First-principles data

Q: What does DFT (PBEsol) give for ordered Zr0.5Ti0.5O2 [I-4m2] (ε_biax = +2% in the (001) plane, all other strains zero) (remark: without LO-TO splitting)?
A: The highest phonon wavenumber at q = 0 (without LO–TO splitting) is 601 1/cm.
In experiments on unstrained Zr0.5Ti0.5O2 (alloy, Pbcn), the highest zone-centre phonon is 799 cm⁻¹ (Raman spectroscopy).

Task: estimate the DFT (PBEsol) result for ordered Cd0.8Hg0.2S [Imm2] ((001) plane strained biaxially by +2%) (remark: without LO-TO splitting).
Answer: highest phonon wavenumber at q = 0 (without LO–TO splitting) 287 1/cm

Task: estimate the MACE-MPA-0 (machine-learned potential) result for Ta4Co7Cu [C2/m] (remark: without LO-TO splitting).
Answer: highest phonon wavenumber at q = 0 (without LO–TO splitting) 356 1/cm

Q: What does MACE-MPA-0 (machine-learned potential) give for InAl [Pm-3m] (on the lattice of InSn) (remark: without LO-TO splitting)?
A: The highest phonon wavenumber at q = 0 (without LO–TO splitting) is 100 1/cm.

Q: What does DFT (LDA) give for tetragonal CsO2 (at a pressure of 4 GPa) (remark: without LO-TO splitting)?
A: The highest phonon wavenumber at q = 0 (without LO–TO splitting) is 1217 1/cm.
As measured, CsO2 (I4/mmm) at ambient pressure has a highest zone-centre phonon of 1134 cm⁻¹ (powder, 295 K, Raman).

Q: What does DFT (PBE) give for Ga4PAs2Sb [I-42m] (on the lattice of In4PAs2Sb) (remark: without LO-TO splitting)?
A: The highest phonon wavenumber at q = 0 (without LO–TO splitting) is 241 1/cm.

Task: estimate the DFT (PBEsol) result for antiferrodistortive SrTiO3 (remark: without LO-TO splitting).
Answer: highest phonon wavenumber at q = 0 (without LO–TO splitting) 820 1/cm
In the lab, SrTiO3 (cubic perovskite, Pm-3m) shows a highest zone-centre phonon of 546 cm⁻¹ (earlier experimental reports).

Q: What does PBE+D3 give for BaGaGeH [P3m1] ((11-20) plane strained biaxially by +3%) (remark: without LO-TO splitting)?
A: The highest phonon wavenumber at q = 0 (without LO–TO splitting) is 1051 1/cm.

Task: estimate the PET-MAD-S 1.6 (machine-learned potential) result for GaY2BP4 [Pm] (remark: without LO-TO splitting).
Answer: highest phonon wavenumber at q = 0 (without LO–TO splitting) 696 1/cm

Task: estimate the SevenNet-0 (machine-learned potential) result for Sc4AlN5 [Immm] (remark: without LO-TO splitting).
Answer: highest phonon wavenumber at q = 0 (without LO–TO splitting) 691 1/cm

Q: What does DFT (PBEsol) give for ordered Cs0.5K0.5Cl [R-3m] (at a pressure of 4 GPa) (remark: without LO-TO splitting)?
A: The highest phonon wavenumber at q = 0 (without LO–TO splitting) is 181 1/cm.

Task: estimate the SevenNet-0 (machine-learned potential) result for YHf2Zr [Pmm2] (remark: without LO-TO splitting).
Answer: highest phonon wavenumber at q = 0 (without LO–TO splitting) 125 1/cm

Task: estimate the DFT (PBE) result for GeSiO4 [Cmmm] (-1.2% uniaxial strain along [100]) (remark: without LO-TO splitting).
Answer: highest phonon wavenumber at q = 0 (without LO–TO splitting) 858 1/cm

Task: estimate the PET-OMat-S (machine-learned potential) result for Cr2Nb4C3 [P-3m1] (remark: without LO-TO splitting).
Answer: highest phonon wavenumber at q = 0 (without LO–TO splitting) 638 1/cm

Task: estimate the PET-MAD-S 1.6 (machine-learned potential) result for In2Ga3NAs4 [R3m] (remark: without LO-TO splitting).
Answer: highest phonon wavenumber at q = 0 (without LO–TO splitting) 583 1/cm

Q: What does DFT (PBE) give for Cd2AsI [P3m1] (remark: without LO-TO splitting)?
A: The highest phonon wavenumber at q = 0 (without LO–TO splitting) is 201 1/cm.